Computed values

Q: What does HSE06+SOC give for mobile holes (h⁺) in Li₂In₂GeS₆ in Cc?
A: The (PF/τ)_max (600 K) is 21 ×10¹⁰ W/(m K² s) and the (PF/τ)_max (900 K) is 30 ×10¹⁰ W/(m K² s).

Task: estimate the HSE06+SOC result for mobile holes (h⁺) in SrCa₂O₃ in P3̄m1.
Answer: (PF/τ)_max (300 K) 21 ×10¹⁰ W/(m K² s)

Task: estimate the r2SCAN+rVV10 result for α-dysprosium.
Answer: volume per atom 31.6 Å3/atom
In the lab, it shows a volume of 31.53 Å³/atom (49 K, diffraction).

Task: estimate the GW (G₀W₀@r2SCAN) result for BiCuO₂ in P2₁/m.
Answer: calculated band gap 1.77 eV